Compound; Space group; Case; lab value; Method; Remark; Result
chalcopyrite zinc silicon arsenide; -; -1.2% biaxial strain parallel to (110); -; PBEsol; -; V/N 21 Å³ per atom
AuCa2P; Cmcm, #63; -; -; r2SCAN; -; calculated band-gap energy 0.0 eV
C3N4Zr7; R-3m, #166; -; -; WC; -; D(E) averaged from about 0.4 eV below to about 0.4 eV above E_F 0.272 states/eV per atom
Cl6In2KTi; R3, #146; -; -; PBEsol; -; calculated band-gap energy 0.0 eV
Nb4CoPt3Ge4; Pm; -; -; PBEsol; -; formation energy from the elements -0.6 eV/atom
GdKS2; R-3m, #166; -; GdKS2 (R-3m): band gap 3.76 eV (doped, band edge in photoluminescence excitation); HSE06; -; calculated band-gap energy 2.9 eV
HfSe6Zr5; P-62m, #189; -; -; r2SCAN; -; formation energy from the elements -1.2 eV/atom
AgCaS2; P4/mmm, #123; -; -; r2SCAN-L; -; V/N 21 Å³ per atom
S3Sc5SeSi; Cm, #8; -; -; r2SCAN; -; D(E) averaged from about 0.2 eV below to about 0.2 eV above E_F 0.437 states/eV per atom
AlCo2GaMn2Ti2; P-4m2, #115; -; -; r2SCAN; doubtful; V/N 14 Å³ per atom
F4La2SrTe2; I4/mmm, #139; -; -; r2SCAN; -; wavenumber of the lowest-lying optical phonon at the Brillouin zone centre (negative if imaginary) 62.64 cm⁻¹
GaTi2; Cmcm, #63; -; -; r2SCAN; -; "unit cell dimension a 3.034 Å; b-axis length 13.97 Å; lattice parameter c 4.561 Å; ρ_calc 5.684 g/cm3; average distance from each atom to its closest neighbor 2.727 Å"
Sc5Se4Sn; I4/m, #87; -; -; r2SCAN; -; V/N 22 Å³ per atom
W5Cu; C2/m; -; -; r2SCAN; -; calculated band-gap energy 0.0 eV
Cd7S2Se2Te3; C2/m; -; -; HSE06; -; calculated band-gap energy 0.0 eV
CsF5KMoO; Imm2, #44; -1% biaxial strain parallel to (010); -; HSE06; -; total magnetic moment per atom 0.1 Bohr magnetons per atom
LaPd2Sb; Fm-3m; -; -; GW (G0W0@PBEsol); -; calculated band-gap energy 0.0 eV
anti-rutile dititanium nitride; -; -1.5% [001] uniaxial strain; -; HSE06; -; "D(E) averaged from about 0.2 eV below to about 0.2 eV above E_F 0.345 states/eV per atom; E_strain 3.872 meV per atom; axial stress under uniaxial loading (tensile positive) -6.989 GPa"
CdNb5; Cmmm, #65; -; -; r2SCAN+SOC; -; calculated band-gap energy 0.0 eV
Sr2InBi5; Cmmm; +2.25% shear strain between [100] and [010]; -; HISS; doubtful: it relaxed to a cell whose proportions differ from the given one's by over 8%; "D(E) averaged from about 0.2 eV below to about 0.2 eV above E_F 0.401 states/eV per atom; E_strain 1.558 meV per atom; shear stress 0.720 GPa"
Cd5S2Se2Te; P-1, #2; -; -; PBEsol; -; V/N 22 Å³ per atom
Bi2FeY6; P-62m, #189; -; -; AM05; -; total magnetic moment per atom 0.1 Bohr magnetons per atom
molybdenum mononitride; P63/mmc, #194; shear strain of +4.5% between the [0001] and [11-20] directions; -; r2SCAN; -; "average distance from each atom to its closest neighbor 2.116 Å; shortest center-to-vertex distance in the N coordination polyhedron 2.099 Å; longest N bond length in the first coordination shell 2.256 Å"
AgBiCa2Se4; P2/m, #10; -; -; sX-LDA; -; calculated band-gap energy 1.4 eV